DFT results

MgTiN2 (space group R-3m); r²SCAN; ΔE_f -1.58 eV atom⁻¹
Fe₃Ni₂N (iron nickel nitride) (space group P4₁32), (110) facet; r²SCAN (remark: on the N side of (110), next to Fe); DFT-r2SCAN energy of side-by-side H₂ dissociation products 0.02 eV
Cu5Si2 (space group Cmcm), (191) surface; r²SCAN; surface energy γ 0.99 J/m²
half-Heusler TiPtSn (space group F-43m), start: r²SCAN; GW (G0W0 from r²SCAN); calculated energy gap 1.00 eV
ZnAl₄S₇ (zinc aluminum sulfide) (space group Pmn2₁), zinc on the sulfur site (ZnS); the study of a defect in DD-RSH-CAM (on r²SCAN+rVV10's structures); DD-RSH-CAM donor ionization energy 2.68 eV
BaLa2Se4 (space group I-42d); HSE; calculated smallest direct band-gap energy E_g,dir 2.61 eV
C54 TiGe₂, compare: mixture; RPBE; RPBE equilibrium volume 16.56 Å³/atom; RPBE formation energy -0.379 eV atom⁻¹; vs experimental value: volume = 15.97 Å³/atom (diffraction)
intermetallic WIr₃₁ (space group Pm3̄m), spin polarization neglected; r²SCAN; ΔE_f -0.03 eV atom⁻¹
Zr₃O (zirconium oxide) (space group R3̄c), aluminum in an interstitial position (Alᵢ); r²SCAN; binding energy E_b of one inserted Al atom -2.82 eV; voltage on addition of one Al atom -0.94 V; relaxation volume of one Al interstitial 20.4 Å³; change in total magnetization of the cell upon insertion of one Al atom 0.00 μ_B
La₇YTi₈Sb₈O₄₈ (space group P312), (101̄1) facet; r²SCAN; surface energy γ 0.98 J/m²
intermetallic Ta₆Nb (space group R3̄), (145̄0) facet; r²SCAN; surface energy γ 2.53 J/m²
BaPd2As2 (space group I4/mmm); r²SCAN; calculated energy gap 0.00 eV; vs experimental value: BaPd2As2 (P4/mmm): band gap = 0 eV (a metal, no gap)
Sr₂Si₅N₈ (space group Pmn2₁); HSE06 with spin-orbit coupling where it matters, over all directions; average electron effective mass 0.79 m0
BaBi2O4 (space group C2/m); r²SCAN+rVV10; atomic volume 18.8 Å³/atom
CaRu₂GeN (space group Cmcm); r²SCAN; ρ_calc 7.08 g/cm^3; energy above the convex hull of competing phases 0 meV per atom; crystal binding energy relative to isolated atoms 5.21 eV atom⁻¹; Fermi-level density of states 0.51 per eV per atom
Mg3MoO6 (space group R-3), (12-32) surface; r²SCAN+rVV10; ionization potential (IP) 6.23 eV
CaCoAsH (space group P4/nmm); r²SCAN; ΔE_f -0.68 eV atom⁻¹
Sc₄SnS₂ (scandium tin sulfide) (space group I4₁/amd); r²SCAN+rVV10; Wulff-averaged surface energy 1.186 J/m²; largest {hkl} Wulff area fraction 22 %; ECS flatness 1; degree of elongation of the equilibrium particle shape 1.05; Wulff crystal sphericity 0.97; E_form (5 nm NP) -1.184 eV atom⁻¹
ScIn3S6 (space group I41/amd); a fit to the RPA's screening (on r²SCAN's bands); range-separation parameter μ 1.24 Å⁻¹
LiCaAs (lithium calcium arsenide) (space group Pnma); HSE06+D3; ΔE_f -1.29 eV atom⁻¹
W₃B (tungsten boride) (space group Cmcm); r²SCAN; magnetic moment per atom 0.00 μB/atom
MgHfSb (space group I4/mmm); r²SCAN; atomic volume 23.0 Å³/atom
intermetallic TiW₃ (space group Fm3̄m); r²SCAN; atomic volume 15.8 Å³/atom
Ra2HoAsO6 (space group Fm-3m); HSE (remark: 4f levels left out); calculated smallest direct band-gap energy E_g,dir 4.82 eV